Zr3CoGa3 [C2/m] | DFT-r2SCAN | maximum local magnetic moment 1.34 Bohr magnetons | magnetization 0.00 T | absolute value of the spin polarization at EF 0.00 % | energetic preference for ferromagnetism over the lowest-lying alternative ordering -50 meV per magnetic atom
Zr11Os4 [Fm-3m] | DFT-r2SCAN | formation enthalpy -0.33 eV/atom
HfRhSr2O6 [#12], neutral Vac_O defect | r²SCAN with the RPA's correction | RPA-corrected oxygen vacancy formation energy 3.35 eV
ScBeLa3S7 [#173] | a calculation of effective masses (r²SCAN on HSE06's structure, without spin-orbit coupling) | electron DOS mass 4.38 m₀ | hole DOS mass 1.84 m₀ | average hole effective mass 1.09 m₀ | minimum energy separation to the next conduction band for states near the CBM 0.99 eV | minimum directional electron effective mass 0.40 m₀ | energy separation between the CBM and the opposite-spin conduction band edge 0.00 eV
wurtzite lithium chloride | DFT-HSE06 | V/N 20.6 Å³ per atom; vs experimental value: LiCl (Fm-3m): volume 17.00 Å³/atom (diffraction)
Zn2OSe [#122] | r²SCANh | magnetic moment per atom 0.00 μB/atom
Nb13Ti3 [#38] | DFT-r2SCAN | modulus of rigidity (G) 24 GPa | modulus of elasticity 67 GPa
Bi5CdLi6 [#10] | r²SCAN+rVV10 | formation enthalpy -0.39 eV/atom
OsV6Si [#200] | DFT-r2SCAN | V/N 13.1 Å³ per atom
SrSb2 [#11], (10-2) face | DFT-r2SCAN (remark: on (10−2), with the saddle 0.48 eV below the gas) | Ea(H2O(g) dissociative adsorption, r2SCAN) 0.00 eV
GdSbO4 [#15] | DFT-HSE06 | computed lowest direct bandgap 4.13 eV
HfBa2O4 [#55], face: (0 1 0) | r²SCAN+rVV10 | area fraction of {010} facets in the Wulff shape 4 %
BaTl2O2 [#166] | the RPA on parting layers (on PBEsol's orbitals, with r²SCAN+U+rVV10's spacing and relaxation) | RPA exfoliation energy 18.2 meV/Å²
Ga3SiCN3 [Pm] | HSE06+D3 | formation enthalpy -0.61 eV/atom
HoVO4 [I41/amd], (100) surface | DFT-r2SCAN (remark: 4f levels left out) | IE (semilocal DFT) 8.01 eV | electron affinity (semilocal DFT) 4.68 eV
zinc antimonite [#135] | r²SCAN, of the electrons alone, at long wavelengths | double refraction 0.070 | optical refractive index 2.122